Simulation summary

GFN1-xTB (tight binding) run on 2H-WSSe finished: shear modulus (Hill average) = 39.60 GPa, Young's modulus (Hill average) = 97.42 GPa, elastic constant C11 = 195.0 GPa, elastic constant C12 = 28.96 GPa, elastic constant C13 = 12.09 GPa
GGA-PBEsol run on antifluorite Mg2Pb finished: volume = 26.4 Å³ per atom [lab value: volume = 26.62 Å³/atom (diffraction)]
rSCAN run on cubic HgTe in F-43m finished: formation energy = -0.20 eV per atom [lab value: formation enthalpy = -0.1756 eV/atom]
GGA-PBEsol run on Au3AsS3 in R3c, with the lattice vectors of Ag3AsS3 finished: mean distance to the nearest neighbour = 2.311 Å, mean distance from the Au site to its 3 nearest neighbours = 2.595 Å
GGA-PBEsol run on LuGaO3 in P63/mmc finished: mean electron effective mass = 0.33 electron masses
GGA-PBEsol run on Ru3Ni in P-6m2, under biaxial strain of +2% in the (0001) plane finished: calculated band gap = 0.00 eV
MACE-MPA-0 (machine-learned potential) run on GdYO2 in R3m, under biaxial strain of +1% in the (0001) plane finished: energy relative to the unstrained cell = 1.990 meV/atom, mean in-plane stress, positive in tension = 1.628 GPa
GGA-PBE run on CuGaCr4S8 in F-43m finished: lattice constant a = 9.976 Å, density = 3.999 g/cm³, mean distance to the nearest neighbour = 2.334 Å, shortest distance from Cr to its first shell of neighbours = 2.371 Å, longest distance from Cr to its first shell of neighbours = 2.441 Å [lab value: a = 9.907 Å (cubic breathing pyrochlore (A-site ordered spinel), 35 K, powder XRD)]
PET-OMAD-S (machine-learned potential) run on B1 AlN finished: shear modulus (Hill average) = 221.6 GPa, Young's modulus (Hill average) = 514.4 GPa, elastic constant C11 = 441.3 GPa, elastic constant C12 = 158.5 GPa, elastic constant C44 = 299.4 GPa [lab value: AlN (P63mc): shear modulus = 131 GPa (ceramic, average over several tests, plate impact tests), Young's modulus = 308 GPa (ceramic, 298 K, dense)]
PBE+D3(BJ) run on WReSe4 in P-6m2, pressurized to 3 GPa finished: net magnetic moment = 0.00 μB per atom
PET-MAD-S 1.6+D3(BJ) (machine-learned potential) run on Zn2PBr in R3m finished: shear modulus (Hill average) = 20.97 GPa, Young's modulus (Hill average) = 53.66 GPa, elastic constant C11 = 106.4 GPa, elastic constant C12 = 40.98 GPa, elastic constant C13 = 11.44 GPa, elastic constant C33 = 54.99 GPa
PET-OMat-S (machine-learned potential) run on BaCaTi2O6 in Pm, at 4 GPa finished: volume = 12.3 Å³ per atom
GGA-PBEsol run on GaAl2N3 in P3m1, -1% biaxial strain in the (11-20) plane finished: lattice constant a = 3.105 Å, lattice constant c = 7.574 Å, density = 4.318 g/cm³, mean distance to the nearest neighbour = 1.888 Å, shortest distance from N to its first shell of neighbours = 1.874 Å, longest distance from N to its first shell of neighbours = 1.942 Å
optB88-vdW run on ordered Ta0.25Nb0.75N in R-3m finished: density of states within about 0.2 eV of the Fermi level = 0.465 states/eV per atom
MACE-MPA-0 (machine-learned potential) run on Al2NP in P-4m2 finished: shear modulus (Hill average) = 52.54 GPa, Young's modulus (Hill average) = 138.5 GPa, elastic constant C11 = 180.9 GPa, elastic constant C12 = 79.01 GPa, elastic constant C13 = 111.4 GPa, elastic constant C33 = 178.4 GPa
PET-OMat-S (machine-learned potential) run on Ga2AsSb in Pmn21 finished: bulk modulus = 51 GPa
GGA-PBEsol run on ordered SrHf0.5Ti0.5O3 in Pmm2 finished: volume = 13.0 Å³ per atom
PET-OMAD-S (machine-learned potential) run on ScTi6Ta in P-6m2 (remark: without LO-TO splitting) finished: highest zone-center phonon frequency = 254 cm⁻¹
PET-MAD-S 1.6 (machine-learned potential) run on ordered Ga0.5In0.5N in Cm finished: volume = 13.4 Å³ per atom
PET-OMat-S+D3(BJ) (machine-learned potential) run on Na4TeO5 in P-1, -1.2% biaxial strain in the (100) plane finished: volume = 11.9 Å³ per atom [lab value: unstrained Na4TeO5 (P-1): volume = 11.88 Å³/atom (diffraction)]
PET-OMat-S (machine-learned potential) run on V2CN in P4/mmm, under biaxial strain of -0.8% in the (110) plane finished: energy relative to the unstrained cell = 2.428 meV/atom, mean in-plane stress, positive in tension = -5.596 GPa
RPBE run on ordered InAs0.5Sb0.5 in P-4m2 (remark: without LO-TO splitting) finished: highest zone-center phonon frequency = 185 cm⁻¹
GGA-PBE run on Sc2BiAlO6 in R3 finished: lowest optical phonon at the zone centre (negative if imaginary) = 107.8 cm⁻¹
PET-OMat-S (machine-learned potential) run on PdPt2Ni in Pmmm, uniaxial [010] strain of -2.4% finished: energy relative to the unstrained cell = 2.492 meV/atom, uniaxial stress, positive in tension = -2.198 GPa